First-principles data

Crystal; Symmetry; Case; Method; Remark; Result; experimental value
BiNbO₄; Cmc2₁; -; HISS; -; mean atomic volume 14 Å³ per atom; BiNbO4 (P-1): volume 13.55 Å³/atom (diffraction)
Pt2CoNi; C2/m; -; HSE06; -; "density of states N(E) averaged over approximately E_F ± 0.2 eV 0.288 states/eV per atom; DOS spin polarization near E_F -9.65 %; largest atomic spin magnetic moment 2.241 μ_B"; -
PtS2Cl2; C2/m; +2.4% uniaxial strain along [010], other dimensions held; vdW-DF-cx; -; calculated lowest direct band-gap energy E_dir 0.813 eV; -
SrNi₂Si₂; I4/mmm; -; optB88-vdW; -; mean atomic volume 17 Å³ per atom; -
cubic Laves phase TiCr₂; -; under uniaxial strain of +1% in the [111] direction; r2SCAN; without LO-TO splitting; highest optical phonon frequency at Γ 408 1/cm; -
CaIn2SnO6; R3; -0.75% biaxial strain in the (10-10) plane; HSE06; -; calculated E_gap 3.4 eV; -
chalcopyrite ZnGeP₂; -; (110) in-plane biaxial strain of +0.5%; PBEsol; doubtful; "average ε_∞ 12.36; orientationally averaged refractive index in the long-wavelength limit 3.516"; unstrained ZnGeP2 (chalcopyrite, I-42d): electronic permittivity 10.07, refractive index 3.09
FePt2Ni; P4/mmm; -2.25% uniaxial strain along [001]; HSEsol; -; minimum optical phonon frequency ω_min at the Γ point (imaginary modes negative) 115.1 1/cm; -
HfVW; P3m1; -; MACE-MPA-0 (machine-learned potential); -; "shear modulus (VRH average) 38.21 GPa; aggregate Young's modulus Y (VRH) 105.8 GPa; second-order elastic constant C11 190.5 GPa; second-order elastic constant C12 143.2 GPa; second-order elastic constant C13 123.7 GPa; second-order elastic constant C33 217.8 GPa"; -
K₂Zn₂AsSb; P6̄m2; -; WC; -; mean atomic volume 28 Å³ per atom; -
MgAgAs-type TiPtGe; -; under uniaxial strain of +1% in the [111] direction; PBEsol on HSE06 bands + SOC; -; "p-type carrier mobility at 300 K (orientational average) 93.88 cm²/(V s); μ_h along the stress axis at 300 K 57.22 cm²/(V s); average hole mobility perpendicular to the stress at 300 K 112.2 cm²/(V s)"; -
KCuCl₂; I4̄2d; (001)-plane biaxial strain: +1.5%, cell clamped out of plane; DD-RSH-CAM; -; calculated E_gap 5.2 eV; -
In₂Te₅; I4/m; (001) in-plane biaxial strain of -4.5%; PET-OMAD-S (machine-learned potential); without LO-TO splitting; highest optical phonon frequency at Γ 193 1/cm; -
RuCuAl; I4mm; -; PBEsol; -; "density of states N(E) averaged over approximately E_F ± 0.2 eV 0.992 states/eV per atom; mean magnitude of the group velocity on the Fermi surface 2.898 10⁵ m/s; shear modulus (VRH average) 67.17 GPa; aggregate Young's modulus Y (VRH) 180.2 GPa; Drude plasma energy ħω_p averaged over directions 4.784 eV; in-plane Drude plasma frequency 5.032 eV"; -
CuAu-type NbIr; -; (110) in-plane biaxial strain of +1.6%; vdW-DF-cx; -; "density of states N(E) averaged over approximately E_F ± 0.2 eV 0.857 states/eV per atom; mean magnitude of the group velocity on the Fermi surface 6.056 10⁵ m/s; strain-induced change in total energy 7.062 meV/atom; mean biaxial stress (tension positive) 4.228 GPa"; -
KHg₂InSe₄; I222; -; r2SCAN+rVV10; -; ΔE_f -0.7 eV/atom; -
CsCdGaCl₆; P312; -; r2SCAN+SOC; -; ΔE_f -1.6 eV/atom; -
RuRh; P6̄m2; -; PBEsol; -; ΔE_f 0.0 eV/atom; -
KCu₂As₂; I4/mmm; -; SG4; -; minimum optical phonon frequency ω_min at the Γ point (imaginary modes negative) 38.88 1/cm; -
Ga₃NP₂; Imm2; (001) in-plane biaxial strain of +1.6%; r2SCAN; -; "strain-induced change in total energy 4.455 meV/atom; mean biaxial stress (tension positive) 2.617 GPa"; -
NiTe; R3̄m; under uniaxial strain of -2% in the [11̄00] direction; rVV10; -; "density of states N(E) averaged over approximately E_F ± 0.2 eV 0.739 states/eV per atom; mean magnitude of the group velocity on the Fermi surface 4.638 10⁵ m/s; strain-induced change in total energy 1.932 meV/atom; uniaxial stress (tension positive) -1.381 GPa"; -
VPd3Se4; P-43m; on the lattice of VNi3Se4; HSE06; -; minimum optical phonon frequency ω_min at the Γ point (imaginary modes negative) -55.03 1/cm; -
Ba4SrN2S2; C2/m; -; r2SCAN; -; ΔE_f -1.3 eV/atom; -
Sc₂SnS₄; R3̄m; in the Sc₂GeS₄ lattice; SCAN; -; calculated E_gap 0.0 eV; -